Compound  Space group  System  Method  Remark  Result  lab value
SiTe  Cmc21  -  rev-vdW-DF2  doubtful  orientationally averaged effective hole mass (harmonic average) 0.435 m_0  -
Hf2GaN  R3m  -  MACE-MPA-0 (machine-learned potential)  -  Voigt–Reuss–Hill shear modulus 76.65 GPa; E_VRH 194.6 GPa; elastic stiffness coefficient c11 229.4 GPa; elastic stiffness coefficient c12 81.14 GPa; elastic stiffness coefficient c13 101.2 GPa; elastic stiffness coefficient c33 243.6 GPa  -
Ti2FeSi2  Immm, No. 71  -  r2SCAN  -  heat of formation -0.61 eV/atom  -
AuPTe2  Pm  -  rev-vdW-DF2  -  electronic density of states near the Fermi level (within about 0.2 eV) 0.357 states/eV per atom; average band velocity magnitude at E_F 5.819 10⁵ m/s; Voigt–Reuss–Hill shear modulus 13.01 GPa; E_VRH 32.83 GPa; Poisson's ratio from the Hill-averaged bulk and shear moduli 0.262  -
MgRuIn  Amm2  -3.6% biaxial strain in the (001) plane  HSE06  -  strain energy E_s 36.82 meV atom⁻¹; mean in-plane stress σ_∥ (positive = tensile) -10.07 GPa  -
ZnAg2Sm  R-3m, No. 166  -  PBEsol  -  average band velocity magnitude at E_F 1.042 10⁵ m/s; spin polarization around the Fermi energy 86.85 %; largest on-site spin moment 5.491 Bohr magnetons; ΔE (vs. C2/c phase) 31.09 meV atom⁻¹  -
In3Se2S2  C2/m  -  r2SCAN  -  mean first-shell distance at the In site 2.931 angstrom  -
NiPtBa2Se6  Fm-3m, No. 225  -  HSE06  -  electronic density of states near the Fermi level (within about 0.2 eV) 0.459 states/eV per atom  -
ZrSn3SSe7  Cm, No. 8  -  r2SCAN+rVV10  -  heat of formation -0.73 eV/atom  -
MgSiO3 post-perovskite  Cmcm, No. 63  -2% biaxial strain in the (001) plane  LDA  -  calculated electronic band gap 5.52 eV  unstrained MgSiO3 (enstatite, Pbca): band gap = 8.8 eV (300 K, normal-incidence specular reflectance)
HgCu2SiS3Se  Cm, No. 8  -  TM  -  volume 19.7 Å³/atom  -
Fe5ZrTa4  P4/mmm, No. 123  at 6 GPa  r2SCAN  -  polycrystalline shear wave velocity 2.615 km s⁻¹; Debye temperature from elastic constants 359.4 K  -
La6TiNbBi10  P-31m  -  TM  -  calculated electronic band gap 0.00 eV  -
hexacelsian (Al2BaSi2O8)  P-3, No. 147  -  r2SCAN  -  volume 14.6 Å³/atom  Al2BaSi2O8 (P21/c): volume = 14.35 Å³/atom (diffraction)
Al2GeO  I-42d, No. 122  -  SevenNet-l3i5 (machine-learned potential)  without LO-TO splitting  ω_max(Γ) 867 cm-1  -
HfY2O5  Cmcm, No. 63  -  r2SCAN  -  volume 15.4 Å³/atom  -
RbCdCO3H  P-6m2  -  PBEsol  doubtful  orientationally averaged effective hole mass (harmonic average) 3.761 m_0  -
Sc2FeCo3  R-3m  -0.8% biaxial strain in the (0001) plane  HSE06  -  calculated electronic band gap 0.00 eV  -
TiNb3B4  Pmm2  -  PET-OMat-S (machine-learned potential)  -  softest optical mode frequency at q = 0 (negative if unstable) 160.9 cm-1  -
AgLiB2S4  I-4, No. 82  -  HSE06  -  volume 15.4 Å³/atom  -
Pb2HgBa4  R-3m, No. 166  -  M06-HF  -  calculated smallest valence-to-conduction band gap at the same k-point 4.637 eV  -
ZnSiP2  Pna21  +0.75% uniaxial strain along [100]  r2SCAN  -  strong-absorption edge at α = 10 × 10⁴ cm⁻¹ 2.947 eV; power reflection coefficient at 589 nm 30.81 %; index of refraction at 589 nm 3.495; extinction coefficient at 589 nm 0.001; index of refraction at 193 nm 1.729; extinction coefficient at 193 nm 2.740  unstrained ZnSiP2 (I-42d): refractive index = 3.06 (at 900 nm, in the basal plane, 300 K)
GaCu2Zr  P63/mmc, No. 194  -  HSE06  doubtful: it includes the strain energy of another functional's geometry  heat of formation -0.35 eV/atom  -
SiGe3N4O2  P1, No. 1  +1.5% biaxial strain in the (001) plane  HSE06  -  volume 13.6 Å³/atom  -
Al3Co4Nb2  P-3m1, No. 164  -  r2SCAN  -  compression modulus 176 GPa  -
NiBaF6  R-3m, No. 166  +3% biaxial strain in the (0001) plane  r2SCAN  -  volume 14.1 Å³/atom  -
SnGeS4  P-42c, No. 112  -  r2SCAN  without LO-TO splitting  ω_max(Γ) 406 cm-1  -
Zr5Ta  P-62m  -  r2SCAN  -  volume 22.5 Å³/atom  -
Mo  P6/mmm, No. 191  -  PBEsol  doubtful: the cell is unstable against strain in DFT  elastic stiffness coefficient c11 324.9 GPa; elastic stiffness coefficient c12 252.9 GPa; elastic stiffness coefficient c13 142.2 GPa; elastic stiffness coefficient c33 561.0 GPa; elastic stiffness coefficient c44 -49.43 GPa  -
Pd2SmLiP2  P-3m1, No. 164  +2.4% uniaxial strain along [1-100]  BEEF-vdW  -  magnetic moment 0.93 μB/atom  -
ZnPtCoTi  I-4m2, No. 119  -  HSE06  -  electronic density of states near the Fermi level (within about 0.4 eV) 0.266 states/eV per atom; largest on-site spin moment 1.780 Bohr magnetons  -
TaGe2  P6222, No. 180  -  PBEsol  -  volume 15.8 Å³/atom  volume = 15.79 Å³/atom (diffraction)